Calculated properties

compound & symmetry & system & functional & remark & result & lab value \\
\hline
LiCuInS$_3$ & Imm2, orthorhombic & P = 3 GPa & PBE & - & density of states within about 0.2 eV of the Fermi level 0.388 states/eV per atom & - \\
W$_2$ReMoO$_8$ & - & sheet, isotropic in-plane strain of -0.75% & PBEsol & - & work function 4.8 eV & - \\
wurtzite carborundum & - & from an initial WZ structure & GW (G0W0 from PBE) & - & theoretical band gap 3.1 eV & band gap 3.2 eV (2H) \\
InAl$_4$P$_3$As$_2$ & R3m, rhombohedral & - & PBE & - & electron effective mass 0.35 electron masses & - \\
WZrS$_3$Se & P3m1, trigonal & (0001) plane strained biaxially by +2.4% & r2SCAN+D3(BJ) & doubtful & density of states within about 0.2 eV of the Fermi level 0.215 states/eV per atom & - \\
InAlN$_2$ & P3m1, trigonal & - & PBE+rVV10L & without LO-TO splitting & highest zone-center phonon 698 cm⁻¹ & - \\
cubic perovskite lead(II) titanate & - & input space group Pmmm, No. 47 & PBEsol+U & - & theoretical smallest direct gap 1.986 eV & - \\
CrVO3 & R-3 & - & MACE-MPA-0 (machine-learned potential) & - & bulk modulus 212 GPa & - \\
Ge$_2$V$_2$Te$_5$ & P$\bar{3}$m1, trigonal & - & PBEsol & - & theoretical band gap 0.0 eV & - \\
Sc$_2$RuFeO$_6$ & R3, rhombohedral & - & PBEsol & - & magnetic moment 0.4 μB per atom & - \\
Ge5Si3 & P3m1 & +1.5% biaxial strain in the (0001) plane, other dimensions held & LDA & without LO-TO splitting & highest zone-center phonon 400 cm⁻¹ & - \\
NiPS3 & C2/m & - & LDA & - & theoretical band gap 0.3 eV & band gap 1.8 eV (monoclinic layered, single crystal, spectroscopic ellipsometry) \\